According to vdW-DF, Ca$_2$HfNbSe$_6$ (P4/mmm, No. 123) (remark: doubtful: it includes the strain energy of another functional's geometry) has an enthalpy of formation of -1.11 eV atom⁻¹.
At the DFT-PBEsol level, Ga$_2$Al$_2$PSb$_3$ (P1, No. 1) shows a volume per atom of 26.5 Å³ per atom.
According to DFT-r2SCAN, Hg6Se5Te (P-3m1) has a mass density of 9.742 g/cc, a mean nearest-neighbor separation of 2.876 Å, a length of lattice vector a of 4.096 Å, a lattice parameter c of 20.25 Å and an average distance from the Hg site to its 6 nearest neighbors of 2.906 Å.
According to DFT-r2SCAN, BaZrIrAl (F$\bar{4}$3m, No. 216) (remark: doubtful) has an enthalpy of formation of -0.01 eV atom⁻¹.
According to PET-OMat-S (machine-learned potential), Yb$_4$SiSe$_3$ (Fmmm, No. 69) has a volume per atom of 22.8 Å³ per atom.
According to EAM (force field), Ta$_5$Ag (C2/m, No. 12) (remark: doubtful: it relaxed to a cell whose proportions differ from the given one's by over 8%) has a B$_0$ of 164 GPa.
According to rigid-ion Morse (force field), zinc monoxide (P3m1, No. 156) has a volume per atom of 11.6 Å³ per atom. In the lab, ZnO (P63mc) shows a volume of 11.90 Å³/atom (293 K, diffraction).
At the DFT-r2SCAN level, Cd$_2$GeSiAs$_4$ (I$\bar{4}$2m, No. 121) shows a calculated bandgap of 0.00 eV.